DFT results

Q: What does r²SCAN give for Ba3WC3 (P63)?
A: The shear modulus is 10 GPa and the Young's modulus is 28 GPa.

Task: estimate the r²SCAN result for a (0001) slab of Sc2B2S (P-6m2, no. 187).
Answer: surface energy 1.62 J/m²

Q: What does Meep, on r²SCAN with the gap of HSE06 give for CaAgI3 (C2/m)?
A: The wire-grid extinction ratio at 193 nm is 32.1 dB and the wire-grid transmittance at 193 nm is 29 %.

Task: estimate the Boltzmann equation in r²SCAN+U, with Mn's mass set to 24.3 result for Mg2MnF6 (P-31m) (temperature: 300, mass of: Mn, mass: 24.3) (remark: without scattering by spins).
Answer: mean lattice thermal conductivity at 300 K by the Boltzmann equation in r2SCAN+U, with one element's mass changed 9.73 W/(m K), lattice thermal conductivity in its best direction at 300 K by the Boltzmann equation in r2SCAN+U, with one element's mass changed 11.06 W/(m K), lattice thermal conductivity in its worst direction at 300 K by the Boltzmann equation in r2SCAN+U, with one element's mass changed 7.07 W/(m K), ratio of the best direction's lattice thermal conductivity to the worst's at 300 K by the Boltzmann equation in r2SCAN+U, with one element's mass changed 1.56, mean lattice thermal conductivity with one isotope of each element at 300 K by the Boltzmann equation in r2SCAN+U, with one element's mass changed 9.78 W/(m K) and lattice thermal conductivity along a at 300 K by the Boltzmann equation in r2SCAN+U, with one element's mass changed 11.06 W/(m K)

Task: estimate the r²SCAN result for ZrV2O7 (Pa-3, no. 205).
Answer: highest vibration at Γ, without the longitudinal shift 1046 cm⁻¹, strongest Raman line between 120 and 400 cm⁻¹ 377 cm⁻¹, scattering efficiency of the strongest Raman line between 120 and 400 cm⁻¹ 140.9 10⁻⁹ per cm and steradian, share of the strongest Raman line between 120 and 400 cm⁻¹ in the spectrum's area 8 % and scattering efficiency of all the Raman lines between 120 and 400 cm⁻¹, longitudinal ones aside 397.1 10⁻⁹ per cm and steradian
In the lab, it shows a highest zone-centre phonon of 1023 cm⁻¹ (powder, 295 K, Raman).

Task: estimate the r²SCAN result for LaRuOsB2 (F222, no. 22).
Answer: volume 15.3 Å³ per atom

Q: What does r²SCAN+DMFT at 600 K with J = 0.3 eV and a fixed double counting give for Ru2MnGe (Fm-3m) (j: 0.3, double counting: fixed, bands: r2scan, kelvin: 600)?
A: The resistivity's change with a tenth of the assumed scattering rate is 29 % and the paramagnet's electronic thermal conductivity at 600 K by DMFT is 10.0 W/(m K).

Task: estimate the r²SCAN result for Nb5MoB12 (R-3m, no. 166).
Answer: volume 9.2 Å³ per atom

Q: What does r²SCAN with independent particles and HSE06's gap, at long wavelengths give for W15Te6Se10S14 (P-6, no. 174)?
A: The long-wave birefringence by independent particles is 0.642 and the long-wave refractive index by independent particles is 3.56.

Task: estimate the HSE result for Tl2LuSc5Te10 (C2/m, no. 12).
Answer: calculated band gap 1.22 eV

Task: estimate the r²SCAN result for ZrTi2B6 (P6/mmm, no. 191).
Answer: shear modulus 250 GPa and Young's modulus 564 GPa

Q: What does r²SCAN+rVV10 give for MgBeF4 (Cmcm, no. 63)?
A: The density is 2.94 g/cm³, the energy above competing phases is 34 meV/atom and the cohesive energy is 5.19 eV/atom.

Task: estimate the HSE result for CsAmO4 (P21/c).
Answer: calculated least direct gap 1.20 eV

Task: estimate the r²SCAN result for TaMo2 (Cmcm, no. 63).
Answer: formation energy -0.17 eV per atom

Task: estimate the r²SCAN result for a (30-31) slab of Cu3Ga (P63/mmc, no. 194).
Answer: surface energy 1.39 J/m²

Q: What does r²SCANh give for CuSiAsS (R3m, no. 160)?
A: The calculated least direct gap is 1.24 eV, the calculated band gap with spin-orbit coupling is 0.95 eV, the density is 4.34 g/cm³ and the energy above competing phases is -29 meV/atom.